{"formula": "nickel monosilicide", "sg": "Pmmn", "case": "(100) surface, 8.9 Å film", "xc": "r²SCAN", "calculated energy gap [eV]": 0.0, "measured": "bulk NiSi (Pnma): band gap = 0 eV (a metal, no gap)"}
{"formula": "In", "sg": "R-3m", "xc": "GGA-PBE", "calculated energy gap [eV]": 0.0, "measured": "In (phase not stated): band gap = 0 eV (a metal, no gap)"}
{"formula": "gamma-lithium iron(III) oxide", "sg": "I41/amd", "case": "(001) surface, 6.3 Å film", "xc": "GGA-PBE", "remark": "not the ground state", "calculated energy gap [eV]": 0.0}
{"formula": "BC7Rb", "sg": "Amm2", "xc": "HSE06@PBE", "calculated energy gap [eV]": 0.7}
{"formula": "Ge2SeSnTe2", "sg": "P3m1", "case": "(11-20) surface, 6.2 Å film", "xc": "HSE", "calculated energy gap [eV]": 0.6}
{"formula": "ordered Zr0.5Ti0.5N", "sg": "R-3m", "case": "(11-20) surface, 6.3 Å film", "xc": "r²SCAN", "calculated energy gap [eV]": 0.0}
{"formula": "BCa3N3", "sg": "P4/mmm", "case": "(110) surface, 7.6 Å film", "xc": "HSE06@PBE", "calculated energy gap [eV]": 1.9}
{"formula": "ordered Hg0.5Zn0.5S", "sg": "R3m", "case": "(11-20) surface, 7.9 Å film", "xc": "GGA-PBE", "calculated energy gap [eV]": 1.7}
{"formula": "dhcp aluminum", "case": "(10-10) surface, 12.4 Å film", "xc": "GGA-PBE", "calculated energy gap [eV]": 0.0, "measured": "bulk Al (Fm-3m): band gap = 0 eV (a metal, no gap)"}
{"formula": "2H-tungsten disulfide", "case": "nanosheet, 3 layers", "xc": "rev-vdW-DF2", "calculated energy gap [eV]": 1.2, "measured": "WS2 (monolayer, P63/mmc): optical gap = 1.96 eV (monolayer, 300 K, photoluminescence)"}
{"formula": "ordered Hf0.5Ti0.5SSe", "sg": "Pm", "case": "nanosheet, 2 layers", "xc": "rev-vdW-DF2", "calculated energy gap [eV]": 0.0}
{"formula": "r-BN", "sg": "R3m", "xc": "DFT-LDA", "calculated energy gap [eV]": 3.9, "measured": "optical gap = 5.95 eV (3-layer polytype, 8 K, micro-photoluminescence)"}
{"formula": "α-SnO", "sg": "P4/nmm", "xc": "revPBE+D3", "calculated energy gap [eV]": 0.0, "measured": "band gap = 0.7 eV"}
{"formula": "H-lanthanum borate", "xc": "HSE06+D3(BJ)", "calculated energy gap [eV]": 6.3}
{"formula": "RbSn3", "case": "(0001) film, about 8 Å thick, with Ba for the outermost Rb", "xc": "GGA-PBEsol", "calculated energy gap [eV]": 0.0}
{"formula": "AlAs3Ga2In3P3", "sg": "P31m", "case": "(10-10) surface, 6.2 Å film", "xc": "GGA-PBE", "calculated energy gap [eV]": 0.9}
{"formula": "BiSb3Se6", "sg": "Cm", "case": "nanosheet, 2 layers", "xc": "PBEsol+D3(BJ)", "calculated energy gap [eV]": 0.4}
{"formula": "3C-silver", "case": "(001) surface, 10.3 Å film", "xc": "GGA-PBEsol", "calculated energy gap [eV]": 0.0, "measured": "bulk Ag (Fm-3m): band gap = 0 eV (a metal, no gap)"}
{"formula": "ordered Sn0.5Si0.5O2", "sg": "Cmmm", "case": "(010) surface, 9.8 Å film", "xc": "HSE06@PBE", "calculated energy gap [eV]": 2.9}
{"formula": "GeO4Zr", "sg": "Cmmm", "case": "(010) surface, 10.0 Å film", "xc": "HSE06@PBE", "calculated energy gap [eV]": 2.5}
{"formula": "half-Heusler titanium cobalt antimonide", "xc": "GGA-PBEsol", "calculated energy gap [eV]": 1.1}
{"formula": "AuLa", "sg": "Cmcm", "xc": "revPBE", "calculated energy gap [eV]": 0.0}
{"formula": "ordered W0.5Mo0.5N", "sg": "Imm2", "case": "(100) surface, 8.5 Å film", "xc": "DFT-LDA", "calculated energy gap [eV]": 0.0}
{"formula": "IrPtSi2", "sg": "Pmn21", "xc": "MS2", "calculated energy gap [eV]": 0.0}